Nb2CN [P63/mmc]
functional: DFT-PBEsol
resistivity ρ at 300 K: 22.7 μΩ-cm

Ti3PtZn2 [P4mm]
functional: HSE03
calculated energy gap: 0.00 eV

Na2Ag2TiSe4 [C222]
functional: DFT-PBEsol
average volume per atom: 25.0 Å3/atom

La2Y2O [P4/mmm]
functional: hybrid DFT (HSE06)
density of states N(E) averaged over approximately EF ± 0.4 eV: 0.747 states/eV per atom
highest phonon frequency at q = 0 for the cell used in the calculation: 361.3 1/cm

TiNbF6 [Fm-3m]
functional: PBEsol+SOC
maximum absolute local orbital moment: 0.036 Bohr magnetons

Y3Zn2Ga [P4/mmm]
functional: DFT (r2SCAN)
density of states N(E) averaged over approximately EF ± 0.2 eV: 0.751 states/eV per atom
free-carrier plasma energy averaged over all directions: 3.749 eV
Drude ħω_p (ab-plane component): 3.842 eV
c-axis Drude plasma frequency: 3.555 eV
direction-averaged resistivity scaling figure of merit (ρ0λ): 16.13 10⁻¹⁶ Ω m²
ab-plane ρ × λ: 14.83 10⁻¹⁶ Ω m²

CsLaTe2 [R3m]
functional: DFT-PBEsol
average volume per atom: 41.7 Å3/atom

As2Se3 [R-3m], biaxially strained by +3.6% in the (0001) plane, cell otherwise fixed
functional: rev-vdW-DF2
remark: doubtful: the gap is so narrow that the bands may be crossed or inverted
calculated energy gap: 0.11 eV
experiment: unstrained As2Se3 (amorphous): optical gap = 1.77 eV

TaV2SiC4 [P3m1]
functional: PET-OMAD-S (machine-learned potential)
incompressibility: 207 GPa

CuGa3P2Se2 [P-4m2]
functional: PET-OMAD-S (machine-learned potential)
average volume per atom: 20.8 Å3/atom

Ba2IrNiO6 [Fm-3m]
functional: hybrid DFT (HSE06)
remark: doubtful: it includes the strain energy of another functional's geometry
formation energy: -1.78 eV per atom

Ba6NaCd2In3 [Immm]
functional: WC
density of states N(E) averaged over approximately EF ± 0.4 eV: 0.836 states/eV per atom

CaLa2Au [R-3m]
functional: hybrid DFT (HSE06)
lowest optical-branch frequency at the BZ center (negative for an imaginary mode): 46.18 1/cm

Ag5Pd [P-62m], cell parameters taken from Ag5In
functional: DFT (r2SCAN)
density of states N(E) averaged over approximately EF ± 0.2 eV: 0.269 states/eV per atom

Na2PtI6 [R-3], -1.5% uniaxial strain along [11-20]
functional: r2SCAN+D3(BJ)
c lattice constant: 19.11 angstrom
ρ: 5.328 g cm⁻³
average nearest-neighbor distance: 2.797 angstrom
minimum first-shell distance around Na: 3.134 angstrom
maximum distance from Na to its first-shell neighbors: 3.193 angstrom
mean strain normal to the load axis: 0.484 %

CuAu7Ag2 [C2]
functional: DFT (r2SCAN)
formation energy: -0.04 eV per atom

Nb3IrPt2 [P4/mmm]
functional: DFT-PBEsol
average volume per atom: 15.7 Å3/atom

Be5NbO6 [C2/m]
functional: DFT (r2SCAN)
lowest optical-branch frequency at the BZ center (negative for an imaginary mode): -436.6 1/cm

ZrTa2MoB4 [Pmm2]
functional: DFT (r2SCAN)
formation energy: -0.77 eV per atom

Tl2Ga2AlAs5 [R3m]
functional: HSEsol
average volume per atom: 25.0 Å3/atom

Na2MgTiTe4 [P2/m]
functional: PET-OMAD-S (machine-learned potential)
remark: without LO-TO splitting
highest optical phonon frequency at Γ: 235 1/cm

Ca4YScS6 [C2/m]
functional: DFT (r2SCAN)
ρ: 3.127 g cm⁻³
average nearest-neighbor distance: 2.733 angstrom
a-axis length: 6.804 angstrom
lattice parameter b: 11.86 angstrom
c lattice constant: 6.802 angstrom
conventional unit-cell parameter β: 109.7 degrees

BaNbNO2 [P4mm]
functional: TPSSh
calculated energy gap: 2.44 eV
experiment: BaNbNO2 (alloy, Pm-3m): band gap = 1.7 eV

Ge3Si5 [R3m], -0.8% uniaxial strain parallel to [0001]
functional: optPBE-vdW
E_strain: 0.734 meV per atom
σ (uniaxial, tension positive): -1.285 GPa